formula	space group	case	theory	remark	result	experimental value
Y2CO	R-3m	F substituting for O, 1 in 7	PBEsol	doubtful: the average over energy may be far from the value at the Fermi level itself, and can even change the other way	DOS near EF (about ±0.4 eV) 0.111 states/eV per atom	-
LiGa	Fd-3m	neutral Li vacancy, 32-atom cell, Li-rich	PBEsol	doubtful	defect formation enthalpy ΔHf -0.08 eV	-
LiHg₃	-	film, in (0001) orientation,, film thickness ~7 Å	AM05	-	E_vac − EF 2.83 eV	-
orthorhombic Y₂O₃	No. 60	-	MACE-MPA-0 (machine-learned potential)	-	K0 143 GPa	Y2O3 (Ia-3): bulk modulus 145 GPa
trigonal Al₅InSb₆(10-10)	No. 157	13.1 Å thin film	PBE+D4	doubtful: it includes the strain energy of another functional's geometry	surface energy per unit area 0.67 J/m^2	-
rock-salt MgSe(110)	No. 225	9.7 Å thin film	vdW-DF	-	computed VBM–CBM gap 0.67 eV	bulk MgSe (zincblende, F-43m): band gap 4.0 eV
Al₂TeS	-	2D sheet	r2SCAN	doubtful	E_vac − E_VBM 5.22 eV	-
orthorhombic CoPd(100)	No. 59	5.3 Å thin film	PBEsol	-	surface energy per unit area 2.13 J/m^2	-
tetragonal Ti₃Nb(100)	No. 139	7.8 Å thin film	PBEsol	-	E_vac − EF 4.16 eV	-
orthorhombic Ti₄CN₃	No. 65	neutral vacant N site (site 1 of 2), vs. pure elements, 32 atoms/cell	PET-OMAD-S (machine-learned potential)	-	defect formation enthalpy ΔHf 2.88 eV	-
tetragonal In₃Ga₂	No. 139	-	PBE	-	cell length a 3.392 Å; lattice constant c 20.96 Å; calculated density 6.661 g/cm3; nearest-neighbor distance averaged over all atoms 3.086 Å; smallest interatomic separation 2.868 Å	-
WMoGe2Si2	C2/m	(100) surface, 4.0 Å film	PBE	-	nearest-neighbor distance averaged over all atoms 2.546 Å; film thickness measured between the outermost atomic centers 3.196 Å; smallest interatomic separation 2.522 Å	-
rhombohedral In₃Al₂As₅	No. 160	neutral In on the Al site (site 1 of 2), supercell of 40 atoms	r2SCAN+rVV10	-	computed max. energy gap near EF 0.750 eV; computed HOMO-LUMO gap 0.750 eV	-
BeGePAs	R3m	(11-20) surface, 7.5 Å film	PBEsol	-	E_vac − E_VBM 5.11 eV	-
MgCdS2	P3m1	neutral S interstitial, 36-atom cell	optB88-vdW	-	computed max. energy gap near EF 1.751 eV; computed HOMO-LUMO gap 1.751 eV	-
W	Im-3m	(110) surface, 8.9 Å film	r2SCAN	-	E_vac − EF 4.93 eV	work function 5.27 eV ((110) face)
Co3S4	I41/amd	Ga substituting for Co (4-fold site), 1 in 12	PBE	-	substitutional energy -0.12 eV	-
orthorhombic Hf₄WC₅	No. 71	-	PET-MAD-S 1.6 (machine-learned potential)	-	E_f -0.89 eV per atom	-
hexagonal HfN	No. 194	neutral O interstitial, biaxially strained by -3% in the (0001) plane, supercell of 36 atoms, hafnium-rich	PBE	doubtful	defect formation enthalpy ΔHf 0.49 eV	-
trigonal Sr₂PH(11-20)	No. 156	4.4 Å thin film	HSE06	-	computed VBM–CBM gap 2.03 eV	-
trigonal Al₃PAs₂(11-20)	No. 156	9.9 Å thin film	HSE03	-	computed VBM–CBM gap 1.28 eV	-
rhombohedral HfZrCN	No. 160	-	r2SCAN	-	E_f -1.57 eV per atom	-
monoclinic Lu₂Si₂O₇	No. 12	-	PBEsol	-	calculated density 6.226 g/cm3; nearest-neighbor distance averaged over all atoms 1.739 Å; cell length a 6.746 Å; lattice constant b 8.836 Å; lattice constant c 4.741 Å; lattice angle β of the conventional cell 102.0 degrees	density 6.23 g/cm³ (thortveitite type, monoclinic), a = 6.762, b = 8.835, c = 4.711 Å (293 K, X-ray diffraction, on the paper's own axes)
monoclinic Te₅Se(100)	No. 5	17.6 Å thin film	PBEsol	-	computed VBM–CBM gap 0.41 eV	-
NiSb2	Pnnm	(010) surface, 9.6 Å film	PBE	-	surface energy per unit area 0.73 J/m^2	-
monoclinic CSi₂N₄(010)	No. 11	6.9 Å thin film	HSE06@PBE	-	electron affinity 3.89 eV	-
orthorhombic GaAl₅As₆	No. 25	-	PBE	-	computed max. energy gap near EF 1.427 eV; computed HOMO-LUMO gap 1.427 eV	-
monoclinic TiSiN₂O	No. 9	-	MACE-MPA-0 (machine-learned potential)	without LO-TO splitting	highest optical phonon frequency at Γ 815 cm⁻¹	-
rhombohedral ZrSn₃O₈	No. 148	-	PBEsol	-	V/N 11.3 A^3/atom	-
NiAs-type NiTe(10-10)	No. 194	3.4 Å thin film	PBEsol	-	nearest-neighbor distance averaged over all atoms 2.550 Å; film thickness measured between the outermost atomic centers 1.902 Å; smallest interatomic separation 2.550 Å	-
rhombohedral Al₃Ta₃N₈	No. 166	P-on-N substitution (next to 3 Al and 1 Ta), 1 of 16 replaced	PBE	-	substitutional energy 3.14 eV	-
monoclinic KMnS₂(001)	No. 15	9.7 Å thin film	LDA	-	magnetic moment per atom 0.62 Bohr magnetons per atom	-